crystal; space group; system; observed; method; remark; formation energy from the elements [eV per atom]
AgCr3O2F6; P21/c; -; -; PBE+U; -; -2.47
TbAu2In; Fm-3m; -; -; SevenNet-l3i5 (machine-learned potential); -; -0.72
In3AlN3P; Pm, #6; -; -; PET-OMat-S (machine-learned potential); -; -0.15
hexagonal CdTe; -; -; CdTe (zincblende, F-43m): formation enthalpy -22.1 kcal/mol; revPBE+D3(BJ); -; -0.29
TlAlPAs; P3m1; -; -; PBE+D3; -; -0.14
IrO2; Pa-3, #205; -; IrO2 (P42/mnm): formation enthalpy -243 kJ/mol (298 K, Barin thermochemical tables); revPBE; doubtful: it includes the strain energy of another functional's geometry; -0.47
ZrSiO4; P4/nbm, #125; -; ZrSiO4 (phase not stated): formation enthalpy -484 kcal/mol (298 K); MACE-MPA-0+D3(BJ) (machine-learned potential); -; -3.22
KLaHf2O6; Amm2; -; -; SCAN; doubtful: it includes the strain energy of another functional's geometry; -3.66
Au3In4Sn2; P-3m1, #164; P-3m1 configuration, 33% heteroatomic pairs; -; DFT-r2SCAN; -; -0.23
Ga3Al2N3As2; R3m, #160; -; -; DFT-r2SCAN; doubtful: it includes the strain energy of another functional's geometry; -0.41
CsLaZr2Se6; P-6m2, #187; -; -; LAK; doubtful: it includes the strain energy of another functional's geometry; -1.43
WSTe; P-6m2; -; -; PBE+D3(BJ); -; -0.45
anti-K2NiF4-type Sr4Sb2O; -; -; -; SCAN; -; -1.77
Au5HBr4; I4/mmm, #139; -; -; DFT (LDA); -; -0.07
Sc5Al2Sb7; C2/m, #12; -; -; DFT-r2SCAN; -; -0.71
Ba2ZrNbO6; P4/mmm; -; -; DFT-r2SCAN; -; -3.34
Ta5Nb; Pmmm; -; -; DFT (LDA); -; 0.18
LiLaGeP2; Pmmm, #47; -; -; DFT-PBE; -; -0.75
Mn3InC; Pm-3m, #221; -; -; DFT-r2SCAN; doubtful: it includes the strain energy of another functional's geometry; 0.01
Dy3Cr3B; Fdd2; -; -; DFT-PBE; -; 0.43
Eu3AlSb3; Cmce, #64; -; -; PBE+U; -; -0.87
HfWN2; C2/m, #12; -; -; AM05; -; -0.93
MgZnSe2; P3m1, #156; -; -; DFT-PBE; -; -0.97
PdCuCoSn; Pmm2, #25; -; -; DFT-PBEsol; -; -0.08